First-principles data

formula; space group; case; experiment; theory; computed E_g^dir [eV]
Ca₂SnO₄; Pbam, no. 55; -1% [001] uniaxial strain; unstrained Ca2SnO4 (Pbam): band gap 5.05 eV; r²SCAN; 3.594
rutile NiF₂; -; -; band gap 9.0 eV; r²SCAN; 3.050
rock-salt BaS; Fm3̄m, no. 225; -; smallest direct gap 3.94 eV (NaCl type, single crystal, 2 K, direct gap at X point); GW (G₀W₀@PBE); 3.703
Sr₂H₂ClBr; P4mm, no. 99; applied [110]–[001] shear of +6.75%; -; HSE; 4.948
Ga4PAs3; Amm2; +3.6% uniaxial strain along [100]; Ga4PAs3 (alloy, F-43m): band gap 1.72 eV (film, photoluminescence); HSE06@PBE; 0.827
LaOH; Fddd, no. 70; at a pressure of 6 GPa; -; optB88-vdW; 2.207
SiCO₄; C222₁, no. 20; -3.6% [001] uniaxial strain; -; DFT-LDA; 6.474
YAl₇N₈; P3m1, no. 156; -; -; HSE06@PBE; 3.930
SrZnF₄; Cmc2₁, no. 36; -; -; r²SCAN; 5.434
PbCaTi2O6; P4/mmm; at 3 GPa; -; optB86b-vdW; 2.058
GeSb2Te4; -; sheet; -; rev-vdW-DF2; 0.572
CsRbH₂; P4/mmm, no. 123; -; -; HSE; 3.794
CaO₂; I4/mmm, no. 139; in the SrO₂ lattice; -; r²SCAN; 3.282
cubic CdF₂; -; -3% [110] uniaxial strain; unstrained CdF2 (Fm-3m): smallest direct gap 8.7 eV; HSE06@PBE; 5.539
HfZrO₄; Pc, no. 7; (001) plane strained biaxially by -1%; -; HSE; 5.914
Li₄OI₂; -; nanosheet, both in-plane lattice constants changed by +1.5%; -; MS2; 5.130